First-principles data

hexagonal TeZn (#186) by GW (G0W0@PBE) → calculated energy band gap 2.30 eV; vs measured: TeZn (P63mc): band gap 2.3 eV (nanostructure, micro-photoluminescence of single nanowires at room temperature)
Rb2MoO4 (C2/m), +2% uniaxial strain along [100] by GGA-PBE → calculated energy band gap 4.34 eV
BaSrTi2O6 (I4mm) by GGA-PBE → calculated energy band gap 1.86 eV; vs measured: Ba0.5Sr0.5TiO3 (alloy, Pm-3m): optical gap 3.05 eV (film, spin-coated at 5500 rpm on Si, annealed at 850 C, Tauc plot from reflectance)
Cs2Pb2ClBr5 (Fmm2), -0.8% biaxial strain in the (010) plane by rev-vdW-DF2 → calculated energy band gap 1.72 eV
C2SiTa (#156), [0001] axis strained uniaxially by -2.4% by GGA-PBE → calculated energy band gap 0.00 eV
SiO2 (P6222), +2.4% biaxial strain in the (0001) plane, other dimensions held by HSE06@PBE → calculated energy band gap 7.23 eV; vs measured: unstrained SiO2 (quartz, P3121): band gap 9.0 eV (approximate)
AgCl6Cs2In double perovskite (#225) by PBE0@PBE → calculated energy band gap 3.04 eV
InSe, nanosheet by MS2 → calculated energy band gap 2.04 eV
beta-Sn (I41/amd) by optB88-vdW → calculated energy band gap 0.00 eV; vs measured: band gap 0 eV (a metal, no gap)
CaMgF4 (Cmmm), +2.4% uniaxial strain along [100] by GW (G0W0@PBE) → calculated energy band gap 10.48 eV
AlGaN2 (#156), (0001) biaxial strain, ε = +1% by GW (G0W0@PBE) → calculated energy band gap 3.82 eV
Al3As3Ga2P2 (#160) by r²SCAN → calculated energy band gap 1.43 eV